Sc2InC in R-3m; HISS (remark: without LO-TO splitting); highest zone-center phonon frequency: 541 cm-1
Sc4In2N in I4/mmm; r²SCAN; volume: 20.6 Å³/atom
magnesium sulfide in R3m; PBEsol (remark: without LO-TO splitting); highest zone-center phonon frequency: 369 cm-1; vs experiment: MgS (Fm-3m): highest zone-centre phonon 240 cm⁻¹ (infrared spectroscopy)
CaHfIr2Al in I-4m2; r²SCAN; resistivity times mean free path, ρλ (along c): 14.65 10⁻¹⁶ Ω m²
stannite Cu2HgSnS4, -2.4% strain along the [100] axis, no transverse cell relaxation; r²SCAN (remark: doubtful: the gap is so narrow that the bands may be crossed or inverted); calculated band gap: 0.02 eV; vs experiment: unstrained Cu2HgSnS4 (I-42m): optical gap 0.9 eV (at an unstated temperature)
Al2BAs3 in I-4m2, -0.75% isotropic strain within the (001) plane; r²SCAN; energy relative to the unstrained cell: 1.091 meV/atom; mean in-plane stress, positive in tension: -1.186 GPa
In2Mg in I4/mcm; optB88-vdW (remark: doubtful: it includes the strain energy of another functional's geometry); formation energy: -0.03 eV/atom
NbAgCu4 in F-43m; r²SCAN; density: 9.470 g/cm³; mean distance to the nearest neighbour: 2.555 Å; lattice constant a: 6.833 Å; mean distance from the Ag site to its 16 nearest neighbours: 2.864 Å
MgCdVO4 in Cm; optB86b-vdW+U (remark: doubtful: it includes the strain energy of another functional's geometry); energy of mixing from Mg2VO4 and Cd2VO4 in the C2/m structure: 15.31 meV/atom
Ag2SiS3 in Cc, -1% uniaxial strain along [010]; AM05; energy relative to the unstrained cell: 0.365 meV/atom; uniaxial stress, positive in tension: -0.604 GPa
Nb3MoS5Se3 in P3m1; PBEsol; density of states within about 0.4 eV of the Fermi level: 0.553 states/eV per atom
BAl4PSb4 in R3m; MS-PBEl; calculated band gap: 0.00 eV
MgMn2O3 in Immm; r²SCAN (remark: not the ground state); volume: 10.5 Å³/atom
ZnAlAsS in R3m; PET-MAD-S 1.6 (machine-learned potential) (remark: without LO-TO splitting); highest zone-center phonon frequency: 403 cm-1
Y3AlO in Pm-3m; HISS; bulk modulus: 91 GPa
La2MgO2 in I4/mmm; r²SCAN; density of states within about 0.2 eV of the Fermi level: 0.852 states/eV per atom; Drude plasma energy (mean over directions): 3.183 eV; Drude plasma energy (in the basal plane): 3.509 eV; Drude plasma energy (along c): 2.399 eV; resistivity times mean free path, ρλ (mean over directions): 18.29 10⁻¹⁶ Ω m²; resistivity times mean free path, ρλ (in the basal plane): 15.52 10⁻¹⁶ Ω m²